Computed values

With PBE0@PBE, we obtain for Li8BC7 (No. 42) (near configuration) a calculated largest energy gap near the Fermi level of 2.390 eV, a calculated energy gap between occupied and unoccupied states of 2.390 eV, a M_tot per cell of 2 μB and a largest on-site spin moment of 0.177 μB. With DFT (PBE), we obtain for Cs2PbCdBr2Cl4 (No. 123) an orientationally averaged effective hole mass (harmonic average) of 0.370 m₀. With DFT (PBEsol), we obtain for the Na(Hf) defect in HfZrCN (No. 160) (site fraction 1/7) an a-axis lattice constant of 3.250 angstrom, a unit-cell parameter c of 15.89 angstrom, a ⟨dNN⟩ (dopant site, 6-fold coordination) of 2.395 angstrom and a relative variation of the volume per atom of 0.590 %. With rev-vdW-DF2, we obtain for a two-dimensional structure of 6R-PbI2 (No. 166) (2 ML) an electron affinity (EA) of 4.0 eV. Calculations on cesium manganese phosphide (CsMn2P2) (No. 139) with r2SCAN meta-GGA yield a N(E) within ~0.4 eV of EF of 0.513 states/eV per atom, a spin polarization near EF of -41.52 % and a largest on-site spin moment of 2.025 μB. In experiments on it, the ordered moment is 2.94 μB (for Mn, at 3.5 K, by neutron diffraction, on a powder). With vdW-DF2, we obtain for the (110) surface plane of Au-Cu-Al compound AuCu2Al (No. 47) (thickness t = 8.8 Å) a N(E) within ~0.2 eV of EF of 0.355 states/eV per atom. Calculations on SrSi2 (R-3m) with DFT (PBEsol) yield an a-axis lattice constant of 3.889 angstrom and a unit-cell parameter c of 16.65 angstrom. Calculations on Bi3Te2S (P-3m1) with DFT-LDA yield a calculated energy gap between occupied and unoccupied states of 0.000 eV.